Computed values

| Crystal | Space group | System | Method | Remark | Result | observed |
|---|---|---|---|---|---|---|
| CsPbCl3 | Amm2 | - | DFT-PBE | - | volume 37 Å³ per atom | CsPbCl3 (Pm-3m): volume 35.22 Å³/atom (diffraction) |
| K1 O2 Sc1 | R-3m | - | DFT (LDA) | - | volume 13 Å³ per atom | - |
| Co2 Pd1 | P-3m1 | - | EAM (force field) | - | volume 13 Å³ per atom | - |
| HfZrO4 | I41/a | +4.5% biaxial strain in the (001) plane, other dimensions held | DFT-PBEsol | - | lowest optical phonon at the zone centre (negative if imaginary) -93.83 cm⁻¹; mean electronic relative permittivity 5.426; long-wavelength refractive index (mean over directions) 2.329; birefringence (extraordinary less ordinary index) -0.219 | - |
| ordered PdGe0.4Si0.6 | C2/m | at 2 GPa | DFT-PBE | doubtful: the average over energy may be far from the value at the Fermi level itself, and can even change the other way | density of states within about 0.2 eV of the Fermi level 0.326 states/eV per atom | - |
| ordered Ba0.5Sr0.5HfO3 | P4/mmm | +1.5% shear strain between [110] and [001] | DFT (r2SCAN) | doubtful: the result may have an error that comes from the set-up or the analysis | electron effective mass 0.50 electron masses | - |
| GeSi2N4 | R3m | at 10 GPa | GFN1-xTB (tight binding) | - | calculated band gap 3.2 eV | - |
| ordered Cd0.5Zn0.5S0.5Se0.5 | P3m1 | -1.5% biaxial strain in the (0001) plane | Stillinger-Weber (force field) | without LO-TO splitting | highest zone-center phonon 434 cm⁻¹ | - |